| formula | symmetry | case | theory | result | experimental value |
|---|---|---|---|---|---|
| TaPt2SSe5 | #156 | +0.8% biaxial strain in the (0001) plane | r2SCAN+D3(BJ) | unit cell dimension a 3.643 Å; c-axis lattice parameter 16.87 Å; calculated density 8.548 g/cm3; average nearest-neighbor distance ⟨dNN⟩ 2.519 Å; shortest Se–X distance (X in the first shell) 2.487 Å; maximum first-shell bond length around selenium 2.622 Å | - |
| WMo3Se7Te | #156 | at 4.5 GPa | r2SCAN+D3(BJ) | unit cell dimension a 3.281 Å; c-axis lattice parameter 25.14 Å; calculated density 8.165 g/cm3; average nearest-neighbor distance ⟨dNN⟩ 2.526 Å; ⟨d⟩ from the W site to its 6 NNs 2.518 Å | - |
| CsKSb2SSe3 | #1 | - | DFT-r2SCAN | unit cell dimension a 6.927 Å; b-axis length 6.969 Å; c-axis lattice parameter 7.150 Å; calculated density 3.843 g/cm3; average nearest-neighbor distance ⟨dNN⟩ 2.749 Å; shortest Cs–X distance (X in the first shell) 3.498 Å | - |
| YFe2Ga2C | #123 | - | DFT-r2SCAN | unit cell dimension a 3.828 Å; c-axis lattice parameter 5.500 Å; calculated density 7.252 g/cm3; average nearest-neighbor distance ⟨dNN⟩ 2.225 Å | - |
| CuTiSn | #186 | - | DFT-r2SCAN | unit cell dimension a 4.369 Å; c-axis lattice parameter 6.090 Å; calculated density 7.590 g/cm3; average nearest-neighbor distance ⟨dNN⟩ 2.631 Å | a = 4.397, c = 6.017 Å (powder) |
| Cu2Ga2Se3S | #5 | at 4 GPa | DFT-r2SCAN | unit cell dimension a 12.04 Å; b-axis length 5.453 Å; c-axis lattice parameter 5.435 Å; calculated density 5.568 g/cm3; average nearest-neighbor distance ⟨dNN⟩ 2.297 Å | - |
| Nb2CuCS2 | P3m1 | at 2.5 GPa | DFT-r2SCAN | unit cell dimension a 3.343 Å; c-axis lattice parameter 8.971 Å; calculated density 6.226 g/cm3; average nearest-neighbor distance ⟨dNN⟩ 2.217 Å; shortest C–X distance (X in the first shell) 2.219 Å; maximum first-shell bond length around carbon 2.239 Å | - |
| K4SeSO6 | #156 | -1% biaxial strain in the (0001) plane | DFT-r2SCAN | unit cell dimension a 5.986 Å; c-axis lattice parameter 7.042 Å; calculated density 2.761 g/cm3; average nearest-neighbor distance ⟨dNN⟩ 2.020 Å; shortest O–X distance (X in the first shell) 1.530 Å; maximum first-shell bond length around oxygen 1.689 Å | - |
| V3Ti | #65 | - | DFT-PBEsol | unit cell dimension a 4.246 Å; b-axis length 4.228 Å; c-axis lattice parameter 6.172 Å; calculated density 6.016 g/cm3; average nearest-neighbor distance ⟨dNN⟩ 2.576 Å; average distance from Ti to its 8 nearest neighbors 2.710 Å | - |
| AlB2 | #191 | - | DFT-r2SCAN | unit cell dimension a 2.995 Å; c-axis lattice parameter 3.263 Å; calculated density 3.183 g/cm3; average nearest-neighbor distance ⟨dNN⟩ 1.945 Å | a = 3.01, c = 3.26 Å (AlB2 type), density 3.19 g/cm³ (298 K) |
| CsTlIn2I4 | #10 | +0.5% uniaxial strain along [010] | DFT-r2SCAN | unit cell dimension a 8.818 Å; b-axis length 5.114 Å; c-axis lattice parameter 8.834 Å; calculated density 4.752 g/cm3; average nearest-neighbor distance ⟨dNN⟩ 3.540 Å; shortest In–X distance (X in the first shell) 3.474 Å | - |
| Ca2SnTe3 | #71 | +1% uniaxial strain along [010] | DFT-r2SCAN | unit cell dimension a 4.514 Å; b-axis length 6.449 Å; c-axis lattice parameter 13.60 Å; calculated density 4.879 g/cm3; average nearest-neighbor distance ⟨dNN⟩ 3.196 Å; shortest Sn–X distance (X in the first shell) 3.207 Å | - |